Computed values

* ScAl3O6 (No. 146), -1.5% biaxial strain in the (0001) plane: LDA V/N 8.8 A^3/atom
* In7PAs3Sb3 (No. 44): GGA-PBE V/N 32.0 A^3/atom
* Mg6ZnO7 (No. 12), +0.5% biaxial strain in the (100) plane: GGA-PBEsol V/N 9.5 A^3/atom
* Rb2KFeF6 (No. 225): revPBE V/N 19.4 A^3/atom; vs experimental value: volume = 17.44 Å³/atom (293 K, diffraction)
* NaLiClI (No. 160), at 2 GPa: LDA V/N 21.4 A^3/atom
* Li2YInO4 (No. 119): GGA-PBE V/N 12.2 A^3/atom
* ScInN2 (No. 166), +2.4% biaxial strain in the (0001) plane: GGA-PBEsol V/N 12.3 A^3/atom
* VSiCSn (No. 25): PET-OMat-S (machine-learned potential) (remark: not the ground state) V/N 16.5 A^3/atom
* NaSn3 (No. 221): AM05 V/N 26.0 A^3/atom
* NaMgSb (No. 129), -3.6% biaxial strain in the (001) plane: MS2 V/N 25.5 A^3/atom; vs experimental value: unstrained NaMgSb (P4/nmm): volume = 27.57 Å³/atom (diffraction)
* GeSiCSn (Pmm2): GGA-PBE V/N 18.5 A^3/atom
* Hf2N2O (No. 139): GGA-PBEsol V/N 17.0 A^3/atom
* Co2HfSi2 (No. 139), -0.8% biaxial strain in the (001) plane: GGA-PBE V/N 13.2 A^3/atom
* AgAl3 (Cmmm), +0.8% uniaxial strain along [010]: PET-OMAD-S (machine-learned potential) V/N 16.3 A^3/atom
* In (No. 194): GGA-PBE V/N 27.6 A^3/atom; vs experimental value: In (I4/mmm): volume = 25.49 Å³/atom (diffraction)
* MnFe2Pt4Pd5 (No. 47): SevenNet-l3i5 (machine-learned potential) V/N 14.9 A^3/atom